First-principles data

[DFT (r2SCAN)] orthorhombic Hf1 Mn1 Si1 (Pnma): bulk modulus = 138 GPa
[r2SCAN+rVV10] ScCr2O3Cl3 (P21/m) (remark: the magnetic order is undecided): largest atomic moment = 2.45 μB, magnetisation = 0.47 T
[DFT (r2SCAN)] rhombohedral Cu2 Gd1 Rb3 S4 (R-3m): volume = 25 Å³ per atom
[DFT (r2SCAN)] rhombohedral Ag3 Pt1 (R-3m): net moment = 0.0 μB per atom
[DFT (PBE)] orthorhombic B2 Pr1 Rh2 (Fddd), without spin polarization: bulk modulus = 167 GPa
[r2SCAN+rVV10] Cs3Bi2Cl9 (R3m): calculated band gap = 3.5 eV [experimental value: Cs3Bi2Cl9 (Pnma): optical gap = 3.28 eV (spectroscopic ellipsometry)]
[r2SCAN+D4] triclinic (C4H7N)2(Br2) (P-1): net moment = 0.0 μB per atom
[DFT (r2SCAN)] NaCu2Ti2Te4 (R3m): net moment = 0.3 μB per atom
[r2SCAN+rVV10] monoclinic Cl7 Cs1 Nb2 (P2/c): calculated band gap = 0.6 eV
[DFT (r2SCAN)] Ga3O3(BO3) (P63/m): density = 5.20 g/cm³, cohesive energy = 5.36 eV/atom
[DFT (r2SCAN)] half-Heusler GdPtSb: density = 10.81 g/cm³, energy above competing phases = -155 meV/atom, cohesive energy = 5.38 eV/atom
[DFT (PBE)] thiospinel CuIr2S4: energy of formation = -0.4 eV per atom
[DFT (r2SCAN)] monoclinic Fe2 Mn2 Se5 (Cm): density = 4.51 g/cm³, energy above competing phases = 110 meV/atom, cohesive energy = 3.69 eV/atom
[r2SCAN+U] rhombohedral Fe2 O4 V1 (R3m): energy of formation = -1.9 eV per atom
[DFT (r2SCAN)] AgPbO3 (Im-3): net moment = 0.0 μB per atom
[hybrid DFT (HSE06)] monoclinic Ba1 S2 Sn1 (P21/c): calculated band gap = 2.3 eV [experimental value: band gap = 2.4 eV (monoclinic)]